Calculated properties

ZrVNi4Ga2 (space group P4/mmm)
functional: AM05
remark: doubtful: it includes the strain energy of another functional's geometry
energy of mixing from VNi2Ga and ZrNi2Ga in the Fm-3m structure: 0.384 meV/atom

Hf4SnC2As (space group P-6m2), neutral missing As atom (V_{As}), 32-atom cell, from the pure elements
functional: PBEsol
formation energy: 2.74 eV

Mo5Ir4Ni (space group P4/mmm), (110) slab, 7.7 Å film
functional: HSE06
density of states within about 0.2 eV of the Fermi level: 0.655 states/eV per atom

Tl2Te3 (space group C2/c), (010) slab, 12.9 Å film
functional: HSE06
computed smallest direct gap: 1.290 eV
measured: bulk Tl2Te3 (C2/c): band gap 0.7 eV (single crystal, conductivity and Hall effect)